How well do first-principles methods describe antifluorite Li6CoO4?

Lattice constant a: calculated: HSE06 6.496 Å; PBE 6.549 Å | expt.: 6.536 Å; 6.539 Å (powder X-ray diffraction)
Lattice constant c: calculated: HSE06 4.615 Å; PBE 4.667 Å | expt.: 4.648 Å (powder X-ray diffraction); 4.654 Å